DFT results

Mo2Se3Te (No. 8), freestanding sheet, layer count 1
functional: HSE06@PBE
calculated smallest direct gap: 1.961 eV
observed: Mo2Se3Te (alloy, P63/mmc): optical gap 1.42 eV (1 layer, photoluminescence peak)

Mg2SnBr6 (C2/m), sheet, 1 layer
functional: PBE0@PBE
calculated smallest direct gap: 4.761 eV

aluminium phosphide (AlP) (No. 166), (0001) surface, 6.6-Å-thick slab
functional: hybrid DFT (HSE06)
calculated smallest direct gap: 3.210 eV
observed: bulk AlP (F-43m): smallest direct gap 3.6 eV (298 K, at zone centre)

InGaSSe (No. 160)
functional: hybrid DFT (HSE06)
calculated smallest direct gap: 1.562 eV

TiPtSi (No. 216)
functional: HSEsol
calculated smallest direct gap: 2.616 eV

In5P3As2(11-20) surface (No. 160), 4.2-Å-thick slab
functional: DFT (PBEsol)
calculated smallest direct gap: 1.739 eV
observed: In5P3As2 (alloy, F-43m): band gap 0.93 eV (film, 4 K, photoluminescence)

ScInAlN3 (P3m1)
functional: DFT (PBEsol)
calculated smallest direct gap: 2.207 eV

strontianite (strontium carbonate) (No. 62)
functional: HSE06@PBE
calculated smallest direct gap: 6.541 eV

silicon dioxide (SiO2) (No. 9), (010) surface, 13.2-Å-thick slab
functional: PBE0@PBE
calculated smallest direct gap: 4.304 eV
observed: bulk SiO2 (P42/mnm): optical gap 8.75 eV (single crystal, 290 K, optical absorption threshold)

HfSiC2 (R3m), (11-20) surface, 6.6 Å film
functional: HSE06@PBE
calculated smallest direct gap: 1.708 eV

NaCl-type barium telluride(110) surface, 7.4-Å-thick slab
functional: hybrid DFT (HSE06)
calculated smallest direct gap: 1.614 eV

magnesia (MgO) (No. 225)
functional: DFT (r2SCAN)
calculated smallest direct gap: 5.729 eV
observed: band gap 8.0 eV (rock-salt, approximate value)

GeSnSSe(11-20) surface (No. 160), 4.0-Å-thick slab
functional: HSE06@PBE
calculated smallest direct gap: 1.939 eV

θ-aluminum oxide(001) surface (No. 12), 21.7-Å-thick slab
functional: DFT (PBEsol)
calculated smallest direct gap: 3.002 eV
observed: bulk Al2O3 (sapphire, R-3c): band gap 9.0 eV

α-tin(II) sulfide
functional: DFT (PBE)
calculated smallest direct gap: 1.109 eV
observed: smallest direct gap 1.3 eV (orthorhombic, approximate)

Li2SnN2(10-11) surface (No. 164), 5.0-Å-thick slab
functional: HSE06@PBE
calculated smallest direct gap: 2.211 eV

rock-salt magnesium telluride(001) surface, 17.9-Å-thick slab
functional: HSEsol
calculated smallest direct gap: 1.424 eV
observed: bulk MgTe (F-43m): band gap 3.5 eV (quoted in the Experimental column of Table 1)

CdI2-type germanium diiodide (No. 164), freestanding sheet, number of layers: 2
functional: rev-vdW-DF2
calculated smallest direct gap: 2.197 eV
observed: bulk GeI2 (P-3m1): band gap 2.59 eV (optical measurement)

1T-platinum diselenide (No. 164), freestanding sheet, number of layers: 2
functional: rVV10
calculated smallest direct gap: 0.843 eV

hexagonal diamond silicon (No. 194)
functional: DFT (PBEsol)
calculated smallest direct gap: 0.914 eV
observed: Si (Fd-3m): smallest direct gap 3.37 eV (0 K, at Gamma point)

SnS2 (Fd-3m), (001) surface, 7.9 Å film
functional: BLYP+D3(BJ)
calculated smallest direct gap: 0.879 eV
observed: bulk SnS2 (CdI2 type, P-3m1): smallest direct gap 2.88 eV (single crystal, forbidden direct transitions, optical absorption)

4H-silicon carbide (No. 186)
functional: PBE+D3
calculated smallest direct gap: 3.344 eV
observed: SiC (3C, F-43m): smallest direct gap 6.0 eV (298 K)

BiSbI6 (No. 146), freestanding sheet, number of layers: 3
functional: PBE+D3
calculated smallest direct gap: 2.185 eV

alpha-SnO (P4/nmm), sheet, 2 layers
functional: PBE+D3(BJ)
calculated smallest direct gap: 2.203 eV
observed: bulk SnO (P4/nmm): smallest direct gap 2.27 eV

Pb2SSe (No. 156)
functional: hybrid DFT (HSE06)
calculated smallest direct gap: 1.649 eV
observed: PbS0.5Se0.5 (alloy, Fm-3m): band gap 0.33 eV (300 K)

GaAlPSb(11-20) surface (No. 160), 4.2-Å-thick slab
functional: DFT-LDA
calculated smallest direct gap: 1.813 eV

hafnium titanate (HfTiO4) (No. 11), (010) surface, 7.7-Å-thick slab
functional: hybrid DFT (HSE06)
calculated smallest direct gap: 5.553 eV

rutile GeO2 (P42/mnm), (100) surface, 8.8 Å film
functional: DFT (PBE)
calculated smallest direct gap: 2.053 eV
observed: bulk GeO2 (rutile, P42/mnm): band gap 4.68 eV (10 K, optical absorption)

ilmenite-type zinc metatitanate(10-11) surface, 8.4-Å-thick slab
functional: DFT (PBE)
calculated smallest direct gap: 2.801 eV
observed: bulk ZnTiO3 (R-3): band gap 3.06 eV

SiGe(001) surface (No. 15), d_slab = 11.1 Å, hydrogen termination
functional: DFT (PBEsol)
calculated smallest direct gap: 1.067 eV

CdHgZn3S5 (R3m), (11-20) surface, 3.9 Å film
functional: DFT (PBEsol)
calculated smallest direct gap: 2.271 eV

arsenic selenide (As2Se3) (No. 12)
functional: r2SCAN+D4
calculated smallest direct gap: 0.825 eV
observed: As2Se3 (phase not stated): smallest direct gap 2.0 eV (single crystal, 300 K, optical absorption)